Computed values

Q: What does r2SCAN give for a slab model of the (100) surface of MoAlSb (about 9 Å thick)?
A: The density of states within about 0.2 eV of the Fermi level is 0.747 states/eV per atom.

Q: What does HSE06 give for a neutral P interstitial in stillwellite-type lead borophosphate (24-atom cell, from the pure elements) (remark: doubtful: it includes the strain energy of another functional's geometry)?
A: The defect formation energy is 4.6 eV.

Task: estimate the HSE06 result for ScIn2Ga4AlAs8 [#6].
Answer: computed band gap 0.9 eV

Q: What does r²SCAN+D3(BJ) give for Cd substituting for Se (site 1 of 2) in epsilon-InSe [P-6m2] (1 in 16)?
A: The computed widest gap near the Fermi level is 0.547 eV and the computed gap between filled and empty levels is 0.000 eV.
When undoped InSe (P-6m2) is measured, the band gap is 1.31 eV (4 K, near-band-edge photoluminescence peak).

Task: estimate the HSE06 result for Sb substituting for Ge in Mn2Ge [P63/mmc] (1 in 12).
Answer: density of states within about 0.4 eV of the Fermi level 0.317 states/eV per atom, spin polarisation near the Fermi level -29.16 %, net spin moment of the cell 79.16 μB and largest spin moment on one atom 3.550 μB

Q: What does PET-OMat-S (machine-learned potential) give for a neutral K interstitial in K2AuSb [#63] (32-atom cell, from the pure elements)?
A: The defect formation energy is 1.0 eV.

Q: What does PBEsol+DMFT give for Nb at the Mo position in Ba2MoCrO6 [#225] (1 in 4)?
A: The largest lasting moment of a d shell in the paramagnet is 2.819 μB and the largest instantaneous moment of a d shell is 2.990 μB.

Task: estimate the r2SCAN result for a (110) slab of Ag2CuIn4 [#12] (12.2 Å film).
Answer: work function 4.1 eV

Task: estimate the PBEsol result for Zr2TiZn3 [#123].
Answer: elastic constant C33 154.5 GPa, elastic constant C44 86.35 GPa, Poisson's ratio (Hill average) 0.310, longitudinal speed of sound in a polycrystal 5.215 km/s, transverse speed of sound in a polycrystal 2.736 km/s and elastic Debye temperature 355.4 K

Task: estimate the PBEsol result for Cs2PdHgBr6 [#139].
Answer: computed widest gap near the Fermi level 0.747 eV and computed gap between filled and empty levels 0.747 eV

Q: What does PBEsol give for a neutral Ge vacancy (next to 5 Ge, 4 Nb and 1 Ti) in TiNb2Ge6 [C222] (36-atom cell, from the pure elements)?
A: The defect formation energy is 2.3 eV.

Q: What does r2SCAN give for a (100) slab of Fe2NiAs [#139] (7.0 Å film)?
A: The density of states within about 0.2 eV of the Fermi level is 0.578 states/eV per atom and the largest spin moment on one atom is 3.148 μB.

Task: estimate the HISS result for the (110) surface of Sc4NiCu3 [P4/mmm] (6.7 Å film).
Answer: computed band gap 0.0 eV

Q: What does LDA give for a neutral vacant F site (next to 1 Sc and 1 Sn) in ScSnF5 [#15] (28-atom cell)?
A: The net spin moment of the cell is 1 μB and the largest spin moment on one atom is 0.202 μB.

Q: What does r2SCAN give for Mg2Ru2P [#127]?
A: The energy of formation is -0.5 eV/atom.

Q: What does PBEsol give for Ta at the Zr position in Mg2ZrNi9 [#166] (1 in 4)?
A: The density of states within about 0.4 eV of the Fermi level is 1.029 states/eV per atom.

Task: estimate the PET-OMat-S (machine-learned potential) result for Ba3Mg5ZnSb6 [P31m].
Answer: energy of formation -0.7 eV/atom

Task: estimate the PBEsol result for a neutral vacant Cs site in Dion–Jacobson CsBiNb2O7 (44-atom cell).
Answer: net spin moment of the cell 1 μB and largest spin moment on one atom 0.111 μB

Task: estimate the mBEEF result for a (11-20) slab of ordered Sc0.5Al0.5N [#156] (5.0 Å film).
Answer: ionization energy 4.6 eV

Task: estimate the PBEsol result for Bi at the Si position (5-fold site) in GdCoSi3 [#107] (1 in 15).
Answer: density of states within about 0.4 eV of the Fermi level 0.420 states/eV per atom, spin polarisation near the Fermi level -17.79 %, net spin moment of the cell 34.27 μB and largest spin moment on one atom 6.918 μB

Task: estimate the r2SCAN result for neutral Se on the Te site in Zn4S2SeTe [#25] (32-atom cell, from the pure elements).
Answer: defect formation energy -0.8 eV

Q: What does HSE06 give for Cs4RuO4 [I4/m] (remark: not the ground state)?
A: The largest spin moment on one atom is 1.176 μB.

Task: estimate the HSE06 result for a (001) slab of Ni4ZnO5 [#71] (7.3 Å film) (remark: not the ground state).
Answer: net moment 0.8 μB/atom

Q: What does SevenNet-0+D3(BJ) (machine-learned potential) give for K4H3F [#139] (remark: without LO-TO splitting)?
A: The top optical phonon is 615 cm-1.